DFT results

Within r²SCAN, TiV3S8 (P63mc) is found to have a ⟨V_Bader⟩(Ti) of 8.8 Å³, a ⟨V_Bader⟩(V) of 8.8 Å³ and a ⟨V_Bader⟩(S) of 23.1 Å³. Within r²SCAN, tetragonal Rh₃PtIn₄ (I4/mmm, #139) is found to have a R at λ = 450 nm of 39 %, a R at λ = 550 nm of 46 %, a R at λ = 633 nm of 48 % and a R at λ = 650 nm of 49 %. Within r²SCAN, monoclinic LaEuGe₂O₇ (C2, #5) is found to have a Eu 4f electron count per atom (filled states) of 6.2, a barycentre of the filled part of the Eu 4f band referenced to the valence band edge Ev of -0.76 eV, a Ge 4s electron count per atom (filled states) of 0.5, a barycentre of the filled part of the Ge 4s band referenced to the valence band edge Ev of -6.97 eV, a Ge 4p electron count per atom (filled states) of 1.0 and a barycentre of the filled part of the Ge 4p band referenced to the valence band edge Ev of -3.89 eV. Within r²SCAN, Pd8AuAl2 (C2/m) is found to have a C11 of 248 GPa, a C12 of 147 GPa, a C13 of 112 GPa, a C22 of 218 GPa, a C23 of 149 GPa and a C33 of 257 GPa. orthorhombic Sr₂ZnAs (Amm2, #38) was studied in r2SCAN+rVV10, where its principal EFG component Vzz at the Zn site equals 2.28 ×10²¹ V/m², its electric field gradient asymmetry η at the zinc nucleus equals 0.32, its modulus of the zinc nuclear quadrupole coupling e²Qq/h equals 6.74 MHz, its highest nuclear quadrupole resonance frequency of zinc equals 1.98 MHz, its principal EFG component Vzz at the As site equals -7.93 ×10²¹ V/m² and its electric field gradient asymmetry η at the arsenic nucleus equals 0.42. Ba3LaTi2O9 (P-3m1) was studied in r²SCAN, where its enthalpy of formation equals -3.20 eV atom⁻¹. Within r²SCAN, tetragonal Ag₄ZrS₄ (I-42m, #121) is found to have a CBM effective mass of 0.49 mₑ. Within r²SCAN, trigonal BaCaCu₂As₂ (P-3m1, #164) is found to have a plasma frequency ωp of 0.84 eV, a r.m.s. Fermi speed of 2.85 ×10⁵ m/s, a figure of merit ρ0λ of 235 ×10⁻¹⁶ Ω m², a lowest free-carrier plasma energy of 0.47 eV, a largest principal plasma frequency of 0.97 eV and a resistivity scaling figure of merit ρλ for the best axis of 187 ×10⁻¹⁶ Ω m². monoclinic Dy₂Te₄O₁₁ (C2/c, #15) was studied in r²SCAN (remark: 4f levels left out), where its theoretical direct band gap equals 3.94 eV, its theoretical SOC-corrected band gap equals 3.78 eV and its theoretical Eg^dir (with SOC) equals 3.91 eV. Within r2SCAN+U, PbFeO4 (P2/c) is found to have a valence-band separation Ev1 − Ev2 within the VBM spin channel of 0.17 eV. Within r²SCAN, rhombohedral TaNi₄Al₃ (R-3m, #166) is found to have a ρ × λ (worst axis) of 14.5 ×10⁻¹⁶ Ω m². tetragonal LaMgCuSn₂ (I-4m2, #119) was studied in r²SCAN, where its ⟨V_Bader⟩(La) equals 25.4 Å³, its ⟨V_Bader⟩(Mg) equals 6.7 Å³, its ⟨V_Bader⟩(Cu) equals 19.7 Å³ and its ⟨V_Bader⟩(Sn) equals 34.3 Å³. Within r2SCAN+rVV10, C13H9N3O6S4 (P-1) is found to have an enthalpy of formation of 0.01 eV atom⁻¹. Within r²SCAN, orthorhombic CaGe (Cmcm, #63) is found to have a ρ × λ (worst axis) of 62.7 ×10⁻¹⁶ Ω m². trigonal Cs₂TeO₃ (caesium tellurite) (P321, #150) was studied in r2SCAN+rVV10, where its E_hull equals 0.0 meV atom⁻¹, its cohesive energy per atom equals 3.77 eV atom⁻¹, its density equals 4.76 g/cm3 and its formation enthalpy with spin-orbit coupling equals -1.658 eV atom⁻¹. ThNi5 (P6/mmm) was studied in r²SCAN, where its enthalpy of formation equals -0.36 eV atom⁻¹. Experimentally, it has a formation enthalpy of -209 kJ/mol (give or take 0.02, by direct synthesis calorimetry). Within r2SCAN+rVV10, triclinic RuIrTe₆ (P-1, #2) is found to have a theoretical energy gap of 0.00 eV. trigonal Hf₃TiAs₂P₂ (P3m1, #156) was studied in r²SCAN, where its Hf 5d electron count per atom (filled states) equals 3.1, its Ti 3d electron count per atom (filled states) equals 3.0, its occupied Ti 3d band center relative to the Fermi level equals -2.53 eV, its As 4s electron count per atom (filled states) equals 1.5, its occupied As 4s band center relative to the Fermi level equals -11.55 eV and its As 4p electron count per atom (filled states) equals 3.8. tetragonal Ti₅NiSb₂ (I4/mcm, #140) was studied in r²SCAN, where its modulus of the antimony nuclear quadrupole coupling e²Qq/h equals 166 MHz and its highest nuclear quadrupole resonance frequency of antimony equals 45.3 MHz. monoclinic RbTlMnBr₄ (P2₁/m, #11) was studied in r2SCAN+U+rVV10 shifted to the HSE06 gap, where its n∞ equals 1.87, its high-frequency dielectric constant equals 3.48, its 589 nm refractive index equals 1.92, its Δn (long-wavelength limit) equals 0.048, its birefringence at 589 nm equals 0.054 and its Abbe's number equals 24. Within r²SCAN, tetragonal Fe₅NiSi₂ (P-4m2, #115) is found to have a g(EF) of 0.59 per eV per atom. Within r²SCAN, Ti2RhAu (P4/mmm) is found to have a g(EF) of 0.75 per eV per atom. Zr3Pd4Sb4 (I-42m) was studied in r²SCAN, where its band gap pressure coefficient equals 12.5 meV/GPa, its theoretical volumetric deformation potential of the energy gap equals -1.39 eV, its theoretical volume deformation potential of the minimum direct band gap equals -0.53 eV and its B equals 111 GPa. Within r²SCAN, SrPt4Ga6 (P-6m2) is found to have a Pt 5d electron count per atom (filled states) of 9.0, an occupied Pt 5d band center relative to the Fermi level of -3.80 eV, a Ga 4s electron count per atom (filled states) of 1.2, an occupied Ga 4s band center relative to the Fermi level of -6.68 eV, a Ga 4p electron count per atom (filled states) of 2.1 and an occupied Ga 4p band center relative to the Fermi level of -4.01 eV. hexagonal MoN₂ (molybdenum dinitride) (P-6m2, #187) was studied in r²SCAN, where its in-plane electron effective mass m*ab equals 0.48 mₑ and its me*[001] equals 1.8 mₑ. KNaF2 (R-3m) was studied in r²SCAN, where its CBM effective mass equals 0.56 mₑ. Within r²SCAN, LaPdPtGa2 (P4/nmm) is found to have a bare intraband plasma frequency ħω_p of 4.37 eV, a lowest unscreened intraband plasma energy over electric-field directions of 2.58 eV, a lowest plasmon energy of 13.28 eV, a −Re(ε)/Im(ε) at a wavelength of 633 nm of 0.56, a solar absorptance at zero transmittance of 37 % and a luminous transmittance of a 10 nm thick film of 36 %. monoclinic TlLa(SeO₃)₂ (C2/c, #15) was studied in r²SCAN, where its conduction-band effective mass along b equals 1.2 mₑ, its electron eff. mass (4° off the (100) normal) equals 1.2 mₑ and its electron effective mass me* at 4° from c equals 2.4 mₑ. Within r2SCAN+rVV10, orthorhombic Sr₃Sb₂ (tristrontium diantimonide) (Pnma, #62) is found to have a cell volume per atom of 37.4 Å³/atom. Within GW (G₀W₀@r2SCAN), Ba3SnO5 (I4/mcm) is found to have a theoretical energy gap of 3.49 eV. Within r2SCAN+rVV10, tetragonal K₅AgO₂S (P4/mmm, #123) is found to have a mean net atomic charge of K from Bader analysis of 0.79 e, a mean net atomic charge of Ag from Bader analysis of 0.18 e, a mean net atomic charge of O from Bader analysis of -1.29 e and a mean net atomic charge of S from Bader analysis of -1.56 e. tetragonal HfPt₅Sb (P4/mmm, #123) was studied in r²SCAN, where its bare intraband plasma frequency ħω_p equals 3.26 eV, its solar absorptance at zero transmittance equals 42 %, its luminous transmittance of a 10 nm thick film equals 11 % and its average interband contribution to Im(ε) in the 800–2500 nm range equals 37.